Computed values

SevenNet-l3i5 (machine-learned potential) gives Mg2Co2Si (space group P4/mbm, tetragonal) a cell volume per atom of 14.3 Å3/atom.
PBEsol gives BaIrO2 (space group Cmcm, orthorhombic) ((010) in-plane biaxial strain of +1%) a cell volume per atom of 17.1 Å3/atom.
SevenNet-l3i5 (machine-learned potential) gives Ru6Al5Si (space group Cmmm, orthorhombic) a cell volume per atom of 13.4 Å3/atom.
r²SCAN gives thiospinel NiCo2S4 ((001) in-plane biaxial strain of -1%) a cell volume per atom of 14.2 Å3/atom.
r²SCAN+rVV10 predicts that Ni3Si (space group Fm-3m, cubic) has a cell volume per atom of 10.4 Å3/atom.
r²SCAN gives In2PbMo2O8 (space group R-3m, rhombohedral) a cell volume per atom of 17.3 Å3/atom.
r²SCAN predicts that CaCuSb (space group P63/mmc, hexagonal) has a cell volume per atom of 23.5 Å3/atom. Experimentally, CaCuSb (P63/mmc) has a volume of 23.29 Å³/atom (diffraction).
r²SCAN gives V2Ti3Hf2N7 (space group R3m, rhombohedral) a cell volume per atom of 9.9 Å3/atom.
r²SCAN predicts that Si3C2Ge (space group C222, orthorhombic) has a cell volume per atom of 13.3 Å3/atom.
PET-OMat-S (machine-learned potential) gives Ir3Fe (space group Cmcm, orthorhombic) ((001) in-plane biaxial strain of +1%) a cell volume per atom of 14.1 Å3/atom.
vdW-DF3-opt2 gives MgLaNi2Ga2 (space group P-3m1) (+1.6% biaxial strain in the (0001) plane) a cell volume per atom of 18.1 Å3/atom.
r²SCAN gives SnC (space group P21/m, monoclinic) (P = 2.5 GPa) a cell volume per atom of 15.9 Å3/atom.
rVV10 gives GaSF (space group P3m1, trigonal) (P = 1 GPa) a cell volume per atom of 19.2 Å3/atom.
r²SCAN gives Cd5MgSe4Te2 (space group P3m1, trigonal) a cell volume per atom of 30.5 Å3/atom.
r²SCAN gives Ti4NbMo3Fe4 (space group P2/m) (at 4 GPa) a cell volume per atom of 14.3 Å3/atom.
PET-OMat-S+D3(BJ) (machine-learned potential) predicts that C8H6S2 (space group P21/c) (+0.75% uniaxial strain along [001]) has a cell volume per atom of 11.7 Å3/atom. Experiment gives unstrained C8H6S2 (P21/c) a volume of 11.85 Å³/atom (173 K, diffraction).
PBEsol predicts that In2Se (space group P63/mmc, hexagonal) has a cell volume per atom of 26.8 Å3/atom.
PBEsol predicts that TiCu4 (space group I4/m) (+3% biaxial strain in the (001) plane) has a cell volume per atom of 12.3 Å3/atom.
rVV10 predicts that C5H8Se3 (space group C2/c, monoclinic) has a cell volume per atom of 12.8 Å3/atom.
PBEsol predicts that Mg2RhCuO6 (space group R3, rhombohedral) ([11-20] axis strained uniaxially by +2%) has a cell volume per atom of 10.0 Å3/atom.
r²SCAN predicts that 1T-PdSe2 (space group P-3m1) (+1% uniaxial strain along [1-100]) has a cell volume per atom of 20.5 Å3/atom. In experiments on unstrained PdSe2 (Pbca), the volume is 21.20 Å³/atom (diffraction).
GFN1-xTB (tight binding) predicts that ZrCo2NiSi5 (space group P3m1, trigonal) has a cell volume per atom of 15.4 Å3/atom.
AM05 gives KPdF3 (space group Pm-3m) a cell volume per atom of 15.4 Å3/atom.
EAM (force field) predicts that Pt2AgCu3 (space group P4/mmm, tetragonal) has a cell volume per atom of 13.4 Å3/atom.